Simulation summary

ordered W0.5Mo0.5SSe in Cm, #8, biaxial ε_∥ = +0.5%, (100) plane | PBE+D3(BJ) | strain energy 0.623 meV per atom | ⟨σ_∥⟩ (tension positive) 1.261 GPa
Al3LuO6 in R3, #146 | HSE06@PBE | calculated bandgap energy 7.22 eV
Al4Ga3Co3 in Im-3m, #229 | PBE | lattice parameter along the a axis 8.430 Å
A15 V3Si in Pm-3n | LDA (remark: without LO-TO splitting) | highest-frequency Γ mode without LO–TO splitting 364 1/cm
Al3AsSb2 in P3m1, #156 | r2SCAN+rVV10 | orientationally averaged effective hole mass (harmonic average) 0.224 m_0
BiAgCl4 in C2/m, #12 | vdW-DF-C09 | volume 26.3 A^3/atom
Cd3MgZn2O6 in P31m, +0.5% uniaxial strain along [11-20] | PBE0@PBE | calculated E_g (direct) 2.471 eV
zinc-blende boron phosphide in F-43m, #216, biaxial ε_∥ = -3%, (111) plane | PBEsol | volume 10.9 A^3/atom; vs experiment: unstrained BP (F-43m): volume 11.68 Å³/atom (diffraction)
CdZn5S6 in P3m1, +1% biaxial strain in the (0001) plane | Stillinger-Weber (force field) | volume 20.8 A^3/atom
Sb5AsSe3Te3 in P3m1 | LDA | E_f -0.11 eV per atom
Ge2InGaS5 in P3m1, #156 | LDA | volume 19.2 A^3/atom
MoLi5NAs2 in P4/mmm, #123 | MACE-MPA-0 (machine-learned potential) | E_f -0.46 eV per atom